First-principles data

Formula  Space group  System  Theory  Remark  Result  lab value
nitratine (sodium nitrate)  -  +1% axial strain in the [11$\bar{2}$0] direction  DFT (PBE)  doubtful  hole mass (harmonic mean over directions) 7.169 m_e  -
ordered Mg$_{0.75}$Zn$_{0.25}$O  Pm$\bar{3}$m  under biaxial strain of -1.6% in the (001) plane  rigid-ion Morse (force field)  -  energy relative to the unstrained cell 5.315 meV/atom; mean in-plane stress, positive in tension -5.908 GPa  -
NbVO$_5$ (niobium vanadium oxide)  Cm  under biaxial strain of -3.6% in the (001) plane  DFT (PBEsol)  doubtful  hole mass (harmonic mean over directions) 1.853 m_e  -
VSnO$_4$ (vanadium tin oxide)  Cmmm  -  revTPSS  -  largest spin moment on one atom 0.987 μB  -
VNCl  Cmmm  external pressure of 6 GPa  LAK  -  density of states within about 0.2 eV of the Fermi level 0.190 states/eV per atom; spin polarisation near the Fermi level 44.92 %; largest spin moment on one atom 1.221 μB  -
ordered Ba$_{0.5}$Sr$_{0.5}$TiO$_3$  Fm$\bar{3}$m  -1.5% axial strain in the [111] direction  BLYP  -  hole mass (harmonic mean over directions) 1.192 m_e  -
ordered Zr$_{0.5}$Ti$_{0.5}$O$_2$  Cmmm  +1.5% axial strain in the [001] direction  PET-MAD-S 1.6+D3(BJ) (machine-learned potential)  without LO-TO splitting  highest zone-center phonon 800 cm⁻¹  unstrained Zr0.5Ti0.5O2 (alloy, Pbcn): highest zone-centre phonon = 799 cm⁻¹ (Raman spectroscopy)
Ge4Si5C5  Cm  -1.2% uniaxial strain along [100]  PET-OMat-S (machine-learned potential)  -  volume 13.8 Å³ per atom  -
ilmenite-type manganese metagermanate  -  external pressure of 10 GPa  rigid-ion Morse (force field)  -  volume 10.0 Å³ per atom  MnGeO3 (Pbca) at ambient pressure: volume = 12.20 Å³/atom (diffraction)
ZrWGe$_4$ (zirconium tungsten germanide)  P2  -  PET-MAD-S 1.6 (machine-learned potential)  -  lowest optical phonon at the zone centre (negative if imaginary) 86.56 cm⁻¹  -
alpha-lead dioxide  Pbcn  -  DFT (PBEsol)  -  lowest optical phonon at the zone centre (negative if imaginary) 77.25 cm⁻¹  -
LiAu  R-3m  -  DFT (PBE)  -  formation energy -0.41 eV per atom  -